Formula & Symmetry & System & Method & Energy of formation [eV per atom] & observed \\
\hline
tetragonal Li₂AlBO₄ & I4̄ & - & r2SCAN & -2.73 & - \\
monoclinic LaAc₃Fe₄O₁₂ & C2/m & - & r2SCAN+U & -2.85 & - \\
monoclinic Cu₂TiBr₆ & C2/m & - & r2SCAN+rVV10 & -0.88 & - \\
monoclinic NaLi(BF₄)₂ & C2/m & - & r2SCAN & -3.18 & - \\
monoclinic As₄S₇ & P2₁ & - & r2SCAN+D4 & 0.01 & - \\
C15 Laves phase BaPd₂ & - & - & PBE & -0.61 & - \\
Ca2MnCo2Ge5 & Ibam & - & r2SCAN & -0.37 & - \\
monoclinic Co₆Ga₂Se₇S₂ & Cm & - & r2SCAN & -0.46 & - \\
tetragonal KNaHgTe₂ & I4̄m2 & - & r2SCAN & -0.82 & - \\
rhombohedral LiBiF₆ (lithium hexafluorobismuthate) & R3̄ & - & PBE & -2.17 & - \\
trigonal RbAg₃S₂ & P3̄m1 & - & r2SCAN+rVV10 & -0.46 & - \\
RbNaSe3 & Cmc21 & no spin & r2SCAN+rVV10 & -0.86 & - \\
cubic CrF₃ (chromic fluoride) & Fd3̄m & - & r2SCAN+U & -3.02 & CrF3 (R-3c): formation enthalpy = -1147 kJ/mol (298.15 K, critical assessment of measured equilibria) \\
rhombohedral Ta₂Mo₂O₁₁ & R3̄m & - & r2SCAN+D4 & -2.58 & - \\
CsCrVCl6 & P3m1 & - & r2SCAN+U+rVV10 & -1.70 & - \\
a-type potassium trifluorocuprate(II) & I4/mcm & - & HSE06 & -2.32 & - \\
trigonal K₂Al₂Sb₂O₇ & P3̄m1 & - & r2SCAN+rVV10 & -2.37 & - \\
monoclinic Rb₂TlInH₄ & C2/m & - & r2SCAN & -0.16 & - \\
rhombohedral CsK₂Ag₃Bi₂ & R3̄m & - & r2SCAN+rVV10 & -0.34 & - \\
tetragonal Co₂Ni₃Zn₅ & P4/mmm & - & r2SCAN & -0.15 & - \\
cubic K₂FeVF₆ & Fm3̄m & - & r2SCAN & -2.89 & - \\
trigonal LiCaScF₆ & P3̄1c & - & r2SCAN & -4.00 & - \\
orthorhombic ScBC₂ & Amm2 & - & r2SCAN & 0.00 & - \\
tetragonal BaCdSb₂ & I4/mmm & no spin & r2SCAN & -0.76 & - \\
cubic Ru₂Sb & Fm3̄m & no spin & r2SCAN+rVV10 & 0.44 & - \\
orthorhombic CdFeO₃ & Pnma & - & r2SCAN+U & -1.31 & - \\
hexagonal Ca₅Pb₃ & P6₃/mcm & - & r2SCAN+rVV10 & -0.67 & - \\
triclinic (SOCl₂)(POCl₃) & P1 & - & r2SCAN+D4 & -1.00 & - \\
rhombohedral Li₃IrTe₆ & R3̄m & - & r2SCAN+D4 & -0.51 & - \\
Al3B5C & P-62m & - & PBE & 0.12 & - \\
orthorhombic AlNbCl₈ & Cmcm & - & r2SCAN+D4 & -1.66 & - \\
TaWC & P3m1 & - & PBE & -0.33 & - \\